Simulation summary

Q: What does r2SCAN give for ordered ZrSe$_{0.5}$S$_{0.5}$ (P-3m1, No. 164)?
A: The N(E) within ~0.4 eV of E$_F$ is 0.395 states/eV per atom.

Task: estimate the r2SCAN+rVV10+SOC result for Cd8Ge (I4/mmm).
Answer: ΔE$_f$ 0.08 eV/atom

Task: estimate the PBEsol+D3 result for Rb2AgLaCl6 (Fm-3m) (+1.5% biaxial strain in the (110) plane, other dimensions held).
Answer: calculated min. direct gap 3.563 eV

Q: What does rVV10 give for Ir3Ge (Pm-3m)?
A: The N(E) within ~0.2 eV of E$_F$ is 1.138 states/eV per atom, the average Fermi velocity is 2.545 10⁵ m/s, the Voigt–Reuss–Hill shear modulus is 103.8 GPa, the VRH Young's modulus is 273.3 GPa, the C11 is 340.4 GPa and the C12 is 203.0 GPa.

Q: What does PBEsol give for ordered RbTa$_{0.5}$Nb$_{0.5}$O$_3$ (Imm2, No. 44) (+1.12% shear deformation between [010] and [100])?
A: The electron effective mass is 0.48 m_e.

Q: What does r2SCAN give for Au2Ag2SnBi (Cmcm)?
A: The ΔE$_f$ is -0.03 eV/atom.

Task: estimate the vdW-DF3-opt2 result for Al4PAsBiSb (Pm) (remark: doubtful: it includes the strain energy of another functional's geometry).
Answer: ΔE$_f$ -0.25 eV/atom

Task: estimate the r2SCAN result for Ti$_2$Ni$_4$CdGa (P4/mmm, No. 123).
Answer: lowest Γ-point phonon frequency excluding acoustic modes (imaginary reported as negative) 61.90 1/cm

Task: estimate the r2SCAN+rVV10 result for Ge$_4$SF$_6$ (R3, No. 146).
Answer: electron effective mass 0.87 m_e

Q: What does MACE-MPA-0 (machine-learned potential) give for Fe$_7$InAl$_4$ (P-3m1, No. 164)?
A: The ΔE$_f$ is -0.15 eV/atom.

Task: estimate the PBEsol result for ordered CdBe$_2$Se$_{1.5}$Te$_{1.5}$ (P3m1, No. 156).
Answer: lowest Γ-point phonon frequency excluding acoustic modes (imaginary reported as negative) 24.70 1/cm

Q: What does optB88-vdW give for carbon bisulfide (CS$_2$) (P4$_2$/mnm, No. 136) (under 4 GPa)?
A: The calculated min. direct gap is 2.178 eV.

Task: estimate the PBEsol result for RuFe3Al4 (P4/mmm) (remark: without LO-TO splitting).
Answer: top zone-centre optical mode 350 1/cm

Q: What does PBEsol give for Sn$_{13}$C (I-4m2, No. 119)?
A: The ΔE$_f$ is 0.26 eV/atom.

Task: estimate the PBEsol result for tetragonal yttrium orthoniobate (I4$_1$/a, No. 88).
Answer: average volume per atom 12.1 Å³ per atom
In the lab, YNbO4 (C2/c) shows a volume of 12.36 Å³/atom (diffraction).

Q: What does MS-B86bl give for Co$_5$Pd$_4$ (I4/mmm, No. 139)?
A: The N(E) within ~0.2 eV of E$_F$ is 0.822 states/eV per atom, the DOS spin polarization near E$_F$ is -66.53 % and the largest on-site spin moment is 2.064 μB.

Q: What does mBEEF give for Sc5Co4Si (P4/mmm)?
A: The net spin moment is 0.18 μB/atom.

Q: What does SOGGA give for Zr$_2$Ti$_2$Zn (Cmmm, No. 65) (lattice parameters set to Zr$_2$Ti$_2$Ag values)?
A: The N(E) within ~0.2 eV of E$_F$ is 1.190 states/eV per atom.

Task: estimate the r2SCAN result for Cu$_6$TiWSe$_8$ (F-43m, No. 216).
Answer: average volume per atom 21.8 Å³ per atom

Task: estimate the rVV10 result for HfPtS$_2$Se$_2$ (Cm, No. 8).
Answer: density ρ 7.294 g/cm³, ⟨d$_{NN}$⟩ 2.502 Å, unit-cell edge length a 12.92 Å, b 3.703 Å, unit-cell parameter c 6.147 Å and β (conventional cell) 112.7 degrees

Q: What does HSE06 give for Rh$_2$Ni$_7$ (Fmmm, No. 69) (remark: doubtful: the cell isn't fully relaxed)?
A: The calculated band-gap energy is 0.00 eV.

Q: What does PBEsol give for double perovskite Ba$_2$ScNbO$_6$ (remark: doubtful)?
A: The electron effective mass is 0.61 m_e.

Q: What does PET-OMAD-S (machine-learned potential) give for P$_9$Se$_4$S$_2$ (P-1, No. 2)?
A: The ΔE$_f$ is -0.02 eV/atom.

Q: What does TM give for FrKGaAgCl6 (F-43m)?
A: The average volume per atom is 26.1 Å³ per atom.

Q: What does r2SCAN give for TiSn$_3$S$_8$ (R-3m, No. 166) (+1% (11-20) biaxial strain)?
A: The unit-cell edge length a is 7.417 Å, the unit-cell parameter c is 17.66 Å, the density ρ is 3.941 g/cm³, the ⟨d$_{NN}$⟩ is 2.516 Å, the minimum first-shell coordination distance d$_{min}$ of Ti is 2.475 Å and the distance from Ti to its farthest first-shell neighbor is 2.480 Å.

Q: What does LDA give for FeIr$_2$ (P-3m1, No. 164) (↑↑ spin arrangement)?
A: The largest on-site spin moment is 1.895 μB.

Q: What does CHGNet 0.3.0 (machine-learned potential) give for V$_2$GaC (P6$_3$/mmc, No. 194) (+2% (0001) biaxial strain)?
A: The energy relative to the unstrained structure is 4.239 meV per atom and the ⟨σ$_∥$⟩ (tension positive) is 2.887 GPa.

Task: estimate the GLLB-SC result for Al2TiO5 (Pnnm).
Answer: calculated band-gap energy 6.40 eV

Task: estimate the PET-OMat-S (machine-learned potential) result for V2GaS4 (I41/amd).
Answer: lowest Γ-point phonon frequency excluding acoustic modes (imaginary reported as negative) -73.66 1/cm

Q: What does HSE06 give for SrScAg$_2$Ga$_2$ (P-3m1, No. 164) (under uniaxial strain of +1.5% in the [0001] direction)?
A: The N(E) within ~0.2 eV of E$_F$ is 0.370 states/eV per atom, the energy relative to the unstrained structure is 1.466 meV per atom and the uniaxial tensile stress (negative in compression) is 1.360 GPa.

Q: What does LAK give for ordered HgAl$_{1.5}$Ga$_{0.5}$Te$_4$ (C2, No. 5) (remark: doubtful: it includes the strain energy of another functional's geometry)?
A: The ΔE$_f$ is -0.36 eV/atom.

Q: What does r2SCAN give for trinickel aluminide (Ni$_3$Al) (I4/mmm, No. 139)?
A: The v$_L$ (polycrystal) is 6.238 km/s, the polycrystalline shear wave velocity is 3.073 km/s and the θ$_D$^el is 461.9 K.
As measured, Ni3Al (Pm-3m) has a Debye temperature of 438 K (from elastic constants, Leibfried method).